[r²SCAN] Ge2SeS3 (Pc): formation energy = -0.4 eV per atom
[r2SCAN+rVV10] claudetite I (As2O3): theoretical least direct gap = 4.36 eV; vs experiment: band gap = 4.0 eV (monoclinic)
[r²SCAN] FeCuTeSe (I212121, no. 24): formation energy = -0.2 eV per atom
[r²SCAN] Co2Ca (Fd-3m, no. 227): density = 5.59 g/cm³, energy above competing phases = 181 meV/atom, cohesive energy = 3.66 eV/atom, states at Fermi level = 0.71 per eV per atom
[r2SCANh] ScAlAs2 (I-42d): formation energy = -0.8 eV per atom
[r²SCAN] OsPTe (P21/c, no. 14): formation energy = -0.4 eV per atom
[r²SCAN] U3Sb2N3 (P4/nmm, no. 129): formation energy = -1.3 eV per atom
[r2SCAN+rVV10] rock-salt ScSb (Fm-3m): volume = 25 Å³ per atom; vs experiment: volume = 25.14 Å³/atom (diffraction)
[r2SCANh] SrAl2Ge2 (P-3m1): theoretical least direct gap = 0.74 eV, density = 4.13 g/cm³
[r²SCAN] CuNi4Eu (P6/mmm, no. 191): density = 8.96 g/cm³, energy above competing phases = 0 meV/atom, cohesive energy = 4.24 eV/atom, states at Fermi level = 1.06 per eV per atom
[r²SCAN] Co2Ba3Si2F4 (I4/mmm, no. 139): magnetic moment = 0.2 μB per atom
[HSE06] ThY2O4F2 (P-3m1, no. 164): theoretical band gap = 6.4 eV
[r2SCAN+U] Sr2CrO3 (Immm): magnetic moment = 0.0 μB per atom
[the learned potential PET-MAD, at its own relaxed structure and not DFT's] RhPdSe2Br2 (C2/m, no. 12): volume in a learned potential, at its own relaxed structure = 25.71 Å³ per atom, formation energy in a learned potential, at its own relaxed structures = -0.495 eV per atom, energy above rivals in a learned potential, at its own relaxed structures = 15 meV per atom
[r²SCAN] TaW2Mo3P2 (C2), no spin: density = 12.65 g/cm³, cohesive energy = 6.32 eV/atom, states at Fermi level = 0.575 per eV per atom
[r²SCAN] Rb3CdAsBr2 (R3m): theoretical band gap = 0.4 eV
[r2SCAN+rVV10] CsUS3 (P63/mmc): theoretical least direct gap = 0.89 eV
[r²SCAN] PbSe2F10 (P-4m2): magnetic moment = 0.0 μB per atom
[r2SCAN+rVV10] UCI (C2/m, no. 12): formation energy = -0.7 eV per atom
[r²SCAN] YPd2Si (Pnma): formation energy = -1.0 eV per atom
[r2SCAN+U] FeAgLi2O4 (I-4m2, no. 119): formation energy = -1.4 eV per atom
[an optimally tuned hybrid (PBE-based)] SrI2 (P-3m1, no. 164): tuned share of exact exchange at short range = 50.6 %, spread of the Wannier function that it's tuned on = 2.38 Å²
[r2SCAN+rVV10] RbAuI2 (C2/m): volume = 39 Å³ per atom
[PBE] MnP-type IrSi (Pnma): shear modulus = 84 GPa, Young's modulus = 222 GPa